With revPBE, we obtain for hexagonal diamond elemental silicon (pressure: 4 GPa) a mean electron mass of 0.28 m_e. Experimentally, Si (Fd-3m) at ambient pressure has an electron mass of 0.26 mₑ (a conductivity mass).
With PBE, we obtain for ordered ZnSe$_{0.5}$Te$_{0.5}$ [P$\bar{4}$m2, tetragonal] (-3.6% (001) biaxial strain, out-of-plane dimension fixed) an energy relative to the unstrained cell of 25.99 meV/atom and a mean in-plane stress, positive in tension of -4.719 GPa.
Calculations on AlBAs$_2$ [R3m, rhombohedral] with PBEsol (remark: without LO-TO splitting) yield a top optical phonon of 631 cm-1.
With PET-OMAD-S (machine-learned potential), we obtain for wurtzite zinc monosulfide [P6$_3$mc, hexagonal] ((0001) biaxial strain, ε = +1.5%) a volume of 19.6 Å³/atom. In experiments on unstrained ZnS (P63mc), the volume is 19.81 Å³/atom (diffraction).
Calculations on beryllium telluride [F$\bar{4}$3m, cubic] ((001) biaxial strain, ε = +2.25%) with PET-OMAD-S (machine-learned potential) yield a volume of 22.7 Å³/atom.
Calculations on α-Mg3Bi2 [P-3m1] with PET-OMAD-S (machine-learned potential) yield a bulk modulus of 39 GPa. Experiment gives it a bulk modulus of 38.4 GPa (resonant ultrasound spectroscopy).
Calculations on HfWN$_2$ [P$\bar{6}$m2, hexagonal] with PBEsol yield a lowest optical phonon at the zone centre (negative if imaginary) of 130.5 cm⁻¹.
Calculations on elemental barium-I (+1.2% axial strain in the [111] direction) with r2SCAN yield a resistivity times mean free path, ρλ (in the basal plane) of 26.80 10⁻¹⁶ Ω m², a resistivity times mean free path, ρλ (along c) of 25.34 10⁻¹⁶ Ω m², an energy relative to the unstrained cell of 0.595 meV/atom and a uniaxial stress, positive in tension of 0.238 GPa.
Calculations on zinc-blende gallium monophosphide [F$\bar{4}$3m, cubic] (pressure: 0.5 GPa) with GW (G0W0 from PBEsol) yield a computed band gap of 2.04 eV. In the lab, GaP (F-43m) shows a band gap of 2.25 eV (p-type).
Calculations on NaAg$_2$ [Fd$\bar{3}$m, cubic] with r2SCAN yield a density of states within about 0.2 eV of the Fermi level of 0.274 states/eV per atom.
Calculations on SnGeSi$_4$ [I$\bar{4}$m2, tetragonal] ((001) biaxial strain, ε = +1.5%) with LDA yield a computed band gap of 0.21 eV.
Calculations on V2WCN2 [P3m1, No. 156] with PBEsol yield a density of states within about 0.2 eV of the Fermi level of 0.243 states/eV per atom, a shear modulus (Hill average) of 268.0 GPa, a Young's modulus (Hill average) of 645.7 GPa, an elastic constant C11 of 677.5 GPa, an elastic constant C12 of 213.4 GPa and an elastic constant C13 of 149.8 GPa.